Relaxed structures from a DFT study of Li on Ti's site in SrTiO3 (Pm-3m)

They can include metastable forms and reference structures, such as a clean host or a free molecule. Learned potentials proposed many of the starting structures, and made any amorphous part.

A periodic cell (LiO36Sr12Ti11, charge -3), relaxed in DD-RSH-CAM with forces of up to 0.15 eV/Å left:
60
Lattice="3.9067 7.8133 3.9067 3.9067 3.9067 -7.8133 -3.9067 7.8133 -3.9067" pbc="T T T"
Sr 0.059 11.764 -11.66
O -0.009 9.895 -9.748
Sr 0.065 11.752 -7.867
Sr 0.009 7.818 -7.824
O 1.965 9.879 -7.798
Sr 3.971 7.772 -7.743
O 1.932 13.526 -7.689
O 2.087 7.83 -5.987
O 2.1 15.627 -5.99
O 3.781 5.714 -5.862
O 0.009 9.614 -5.902
Ti 1.975 9.772 -5.861
O 3.889 9.972 -5.87
O 3.902 13.512 -5.862
Ti 1.961 13.656 -5.908
Ti 2.004 5.858 -5.843
O -0.041 6.038 -5.832
Ti 5.876 9.741 -5.832
Ti -1.929 9.792 -5.81
O 5.71 7.961 -5.725
O 1.779 11.705 -5.689
O 5.7 15.582 -5.743
O -1.928 9.917 -4.031
Sr -0.004 3.912 -3.892
O 1.926 6.011 -3.898
Sr 3.949 7.757 -3.934
Sr -0.022 7.88 -3.865
O 1.978 9.618 -3.928
O 5.889 9.953 -3.909
Sr 3.927 11.721 -3.915
O 5.82 13.55 -3.91
O 1.968 13.812 -3.871
O 1.931 17.444 -3.947
Sr -0.04 11.694 -3.841
O 2.122 3.92 -2.133
O -1.806 7.67 -2.092
O 2.138 11.723 -2.095
Ti -1.943 5.888 -1.97
O 3.949 9.592 -1.995
Ti 1.917 9.782 -1.959
O 0.134 9.914 -1.952
O 0.003 13.55 -1.975
Ti 1.983 13.692 -1.973
O -0.005 2.118 -1.95
O 0.01 5.656 -1.948
Ti 1.959 5.866 -1.942
O 3.888 6.012 -1.92
Li -1.947 9.768 -1.949
Ti 5.847 9.761 -1.927
O 1.821 7.796 -1.834
O 5.678 11.721 -1.819
O 1.806 15.627 -1.829
Sr -0.041 7.862 -0.06
O 1.942 5.746 -0.026
Sr 3.918 7.817 0.01
O 2 9.894 -0.008
Sr -0.032 11.682 -0.049
O 1.927 13.496 -0.007
O 2.104 7.859 1.818
Ti 1.97 9.767 1.96

A periodic cell (LiO36Sr12Ti11, charge -2, net moment 1 μB), relaxed in DD-RSH-CAM with forces of up to 0.18 eV/Å left:
60
Lattice="3.9067 7.8133 3.9067 3.9067 3.9067 -7.8133 -3.9067 7.8133 -3.9067" pbc="T T T"
O 0.017 9.843 -9.772
Sr 3.858 15.574 -7.852
O 1.964 9.832 -7.785
Sr 0.054 11.706 -7.819
O 1.95 13.553 -7.681
O 2.068 15.651 -5.956
O 2.2 7.793 -5.947
O 0.039 9.59 -5.875
Ti 1.962 9.774 -5.863
O 3.898 9.997 -5.876
Ti 1.938 13.639 -5.91
Ti 5.856 13.674 -5.855
O 3.818 5.629 -5.843
Ti 1.832 5.917 -5.844
O -0.002 6.026 -5.848
O 5.654 7.945 -5.75
Ti 5.81 9.728 -5.847
Ti -1.956 9.768 -5.807
O 3.903 13.545 -5.847
O 5.751 15.582 -5.769
O 1.972 3.997 -5.746
O 1.79 11.698 -5.709
O -1.941 9.886 -4.033
Sr 3.893 15.641 -3.956
O 1.984 17.497 -3.952
O 1.919 6.021 -3.894
Sr -3.899 7.825 -3.904
Sr 3.921 7.798 -3.877
O 2.009 9.636 -3.92
O 5.878 9.926 -3.907
Sr -0.076 11.685 -3.865
Sr 3.906 11.715 -3.932
O 5.833 13.606 -3.898
O 1.966 13.792 -3.863
Sr -0.071 7.892 -3.838
O 2.122 3.922 -2.094
O 2.122 11.742 -2.073
O 0.012 2.092 -1.98
Ti -1.954 5.888 -1.99
Ti 1.958 5.862 -1.956
O -1.808 7.668 -2.042
O 3.985 9.715 -1.962
Ti 1.921 9.784 -1.957
O 0.144 9.91 -1.972
O 0.007 13.542 -1.958
Ti 1.899 13.67 -1.986
O 0.033 5.691 -1.942
O 3.899 5.996 -1.924
Li -1.851 9.736 -1.942
Ti 5.871 9.736 -1.936
O 1.814 15.621 -1.866
O 1.876 7.82 -1.845
Sr -0.033 7.855 -0.06
Sr 0.028 3.904 -0.027
O 1.95 5.776 -0.014
Sr 3.889 7.825 0.003
O 1.976 9.878 -0.005
Sr 3.895 11.702 0.015
O 1.962 13.536 -0.016
O 2.112 7.867 1.858

A periodic cell (LiO36Sr12Ti11, charge +1, net moment 2 μB), relaxed in DD-RSH-CAM with forces of up to 0.16 eV/Å left:
60
Lattice="3.9067 7.8133 3.9067 3.9067 3.9067 -7.8133 -3.9067 7.8133 -3.9067" pbc="T T T"
O 0.964 12.545 -9.867
Ti 1.88 9.601 -9.802
O 0.02 9.831 -9.777
O -1.916 9.786 -7.819
O 1.966 9.845 -7.845
Sr 3.882 11.758 -7.804
Sr 3.81 15.565 -7.828
O 2.127 5.846 -7.742
Sr -0.096 11.646 -7.679
O 1.98 13.691 -7.672
Ti -2.055 9.723 -5.97
Ti 1.744 5.872 -5.867
O 2.174 7.775 -5.865
O 5.615 7.928 -5.853
O 0.031 9.641 -5.886
Ti 5.737 9.687 -5.89
Ti 1.924 9.777 -5.875
O 3.877 9.963 -5.895
Ti 5.811 13.594 -5.877
Ti 1.891 13.677 -5.907
O 1.925 3.959 -5.839
O -0.003 6.021 -5.836
O 1.835 11.719 -5.787
O 5.793 15.62 -5.815
O 2.014 15.665 -5.83
O -2.069 7.866 -5.739
O 3.925 13.611 -5.74
O 2.094 5.853 -3.956
O -1.973 9.955 -3.994
Sr 7.623 11.562 -4.038
Sr 3.82 15.618 -3.951
O -1.979 5.858 -3.879
Sr 3.873 7.842 -3.853
Sr 0.02 7.878 -3.921
O 1.998 9.74 -3.921
O 5.809 9.804 -3.899
Sr -0.009 11.725 -3.91
Sr 3.811 11.69 -3.94
O 1.929 13.746 -3.814
O -0.006 2.039 -2.035
O -0.009 5.873 -2.021
O 1.912 7.822 -1.964
O -1.898 7.879 -1.997
Ti 1.877 9.781 -1.965
Ti 5.801 9.768 -1.987
O 0.121 9.915 -1.986
O 2.084 11.768 -1.952
Ti 1.831 13.644 -1.971
O 2.011 3.892 -1.891
Ti 1.916 5.887 -1.936
O 3.882 5.929 -1.891
O 3.952 9.735 -1.913
O -0.028 13.574 -1.937
Li -1.727 10.065 -1.805
Sr -0.045 3.936 -0.051
O 1.907 5.9 -0.025
Sr 3.836 7.792 -0.049
O 1.919 9.794 0.025
Sr 3.843 11.687 -0.021
O 2.021 7.86 1.934
